Task: estimate the r2SCAN result for the (100) surface plane of zincblende mercury telluride.
Answer: specific surface energy 0.14 J/m²

Q: What does r2SCAN give for BiAs3Te6 (space group R3m) (gap: HSE06, wavelength: 193, thickness: 500)?
A: The calculated EP at the smallest direct gap is 6.07 eV.

Q: What does r2SCAN give for TiO2 (space group P21/m)?
A: The atomic volume is 9.8 Å³ per atom.
Experiment gives TiO2 (P42/mnm) a volume of 10.38 Å³/atom (diffraction).

Task: estimate the phonons alone in PBEsol, with the spins held in order, at 300 K result for MnPt12Sn3 (space group P4/mmm).
Answer: phonon-limited electron MFP at 300 K 5.9 nm and phonon contribution to the electrical resistivity at 300 K 45.85 μΩ-cm

Task: estimate the r2SCAN result for the (112) surface plane of C16 Zr2Ni (space group I4/mcm) (NSP calculation).
Answer: specific surface energy 1.95 J/m²

Task: estimate the r2SCAN result for Nb5Bi (space group P42/mmc).
Answer: hyperbolic bandwidth 0.00 eV, C* 3, lightness index L* 81, redness (a*) 1, CIE 1976 colour parameter b* 3 and smallest eigenvalue of the plasma frequency tensor 2.03 eV

Task: estimate the r2SCAN result for δ-dinickel silicide.
Answer: shear modulus G 72 GPa and Young's modulus of elasticity 194 GPa
In experiments on it, the Young's modulus is 160.88 GPa.

Q: What does r²SCAN+rVV10 give for the (111) surface plane of LaAg2Sb2 (space group P4/nmm)?
A: The workfunction is 3.86 eV.

Q: What does r²SCAN, from the optical spectrum give for LaGaSn (space group Cmcm)?
A: The ħω_p (Drude) is 4.27 eV.

Task: estimate the r2SCAN result for SmMnSbO (space group P4/nmm) (remark: 4f moments left out).
Answer: total magnetic moment per atom 0.00 μB per atom

Task: estimate the HSE06 result for Cu2Ga2Te3S (space group Fmm2).
Answer: calculated smallest valence-to-conduction band separation at the same k-point 0.83 eV and calculated Eg^SOC 0.53 eV

Q: What does r2SCAN give for AcN (actinium nitride) (space group P63mc)?
A: The lattice thermal conductivity along the most conductive direction at 300 K (BTE, r2SCAN) is 31.66 W/(m K) and the κL(isotopically pure)/κL(natural) − 1 (r2SCAN, 300 K) is 0.1 %.

Q: What does r²SCAN+U give for spinel cobalt manganite?
A: The frequency of the softest optical mode at the Brillouin-zone center is 128 1/cm.

Task: estimate the r²SCAN's bands fitted to HSE06's (with spin-orbit coupling) result for Sb2TeS2 (space group R-3m).
Answer: band gap used in the calculation (HSE06 with spin-orbit coupling) 1.03 eV

Q: What does Boltzmann equation in r²SCAN+U give for Cu3ZnW4O16 (space group P1)?
A: The relative contribution of phonon coherences to the lattice thermal conductivity at 300 K (BTE, r2SCAN+U) is 12.00 % and the mean phonon Γ/ω at 300 K (r2SCAN+U BTE) is 2.10 %.

Q: What does HSE06 give for CaAs2O6 (space group P63/mcm)?
A: The calculated smallest valence-to-conduction band separation at the same k-point is 5.95 eV and the calculated Eg^SOC is 5.65 eV.